r²SCAN run on hexagonal LiSrBi in P6_3/mmc, no. 194 finished: theoretical direct gap E_g^dir = 1.24 eV
r2SCAN, of the electrons alone run on K2Dy4Cu4S9 in C2/m finished: optical refractive index = 2.549, birefringence magnitude = 0.165
r²SCAN run on orthorhombic Ba2PtRhN2 in Pmmm, no. 47 finished: formation energy per atom = -0.7 eV per atom
the Bethe-Salpeter equation (on r2SCAN's bands) run on cubic SrHF (strontium hydride fluoride) in F-43m, no. 216 finished: E_b^BSE (lowest singlet exciton) = 1.709 eV, E(first bright exciton) − E(S_1) = 0.000 meV, energy difference ΔE between the first non-dark singlet state and the lowest singlet state = 0.000 meV, total oscillator strength of the lowest bright exciton = 6.35 per nm³, lowest bright exciton oscillator strength for optimally polarised light = 6.3 per nm³, singlet–triplet energy gap ΔE_ST = 442.9 meV
r2SCAN+rVV10 run on orthorhombic SrI2 (strontium iodide) in Pnma, no. 62 finished: compression modulus = 12 GPa
r2SCAN+rVV10 run on orthorhombic NbO2(ClO2) in Ima2, no. 46 finished: crystallographic density D_x = 3.67 g/cm3, energy of cohesion = 4.75 eV per atom
r²SCAN run on monoclinic Li2Ca2(CO3)3 in C2, no. 5 finished: total magnetic moment per atom = 0.0 Bohr magnetons per atom
r2SCAN with independent particles and HSE06's gap, at long wavelengths run on monoclinic K2SnI4 in C2/m, no. 12, gap: HSE06, wavelength: 589, thickness: 500 finished: long-wavelength refractive index (IPA) = 1.93, long-wavelength birefringence in the independent-particle approximation = 0.059
r2SCAN+rVV10 run on orthorhombic Ti2O3F in Amm2, no. 38 finished: energy width ΔE of the transparent range above the lowest plasmon resonance = 2.19 eV, energy width of the hyperbolic regime = 0.73 eV, CIE 1976 a,b chroma = 12, L* colour parameter = 40, colour coordinate a* = -4, CIELAB b* = -11
HSE06 run on RaHfS3 in P63/mmc finished: theoretical band gap = 1.1 eV
r²SCAN run on LaGeTaO6 in P312 finished: mean atomic volume = 13 Å³ per atom
r2SCAN+U, at 0 K, by one route run on monoclinic AlWO4 in C2/m, no. 12 finished: spontaneous electric polarisation (P_s) = 0.0 μC/cm2
PBE run on cubic BaSn3 in Pm-3m, no. 221 finished: crystallographic density D_x = 6.61 g/cm3, energy relative to competing phases = 82 meV/atom, energy of cohesion = 3.24 eV per atom, density of states at the Fermi level = 0.25 per eV per atom
r²SCAN run on tetragonal InTiTaO6 in P4_2nm, no. 102 finished: theoretical band gap = 2.6 eV
r2SCAN+rVV10 run on monoclinic NbVS4Br4 in C2, no. 5 finished: crystallographic density D_x = 4.17 g/cm3, energy relative to competing phases = 27 meV/atom, energy of cohesion = 3.89 eV per atom
HSE06 run on orthorhombic Ga2AlN3 in Pmn2_1, no. 31 finished: formation energy per atom = -0.9 eV per atom
HSE06+D3 run on KC2N3 in Cmcm finished: total magnetic moment per atom = 0.0 Bohr magnetons per atom
r²SCAN run on monoclinic CaMgPt2O6 in C2/m, no. 12 finished: mean atomic volume = 13 Å³ per atom
r²SCAN run on OsO2 in P42/mnm finished: mean atomic volume = 11 Å³ per atom; vs experimental value: volume 10.75 Å³/atom (diffraction)
r²SCAN run on monoclinic PbBO2F in P2_1, no. 4 finished: total magnetic moment per atom = 0.0 Bohr magnetons per atom
HSE06 run on orthorhombic BiTeI (bismuth telluroiodide) in Pnma, no. 62 finished: theoretical band gap = 1.7 eV; vs experimental value: BiTeI (P3m1): band gap 0.38 eV
r²SCAN run on tetragonal OsO2Cl in P4/mmm, no. 123 finished: mean atomic volume = 17 Å³ per atom
r2SCAN, from the Fermi surface run on tetragonal Ta2Te in P4/nmm, no. 129 finished: average plasma frequency ω_p = 2.28 eV
r2SCAN+rVV10 run on cubic CaLa3SnSe3 in Pm-3m, no. 221 finished: total magnetic moment per atom = 0.0 Bohr magnetons per atom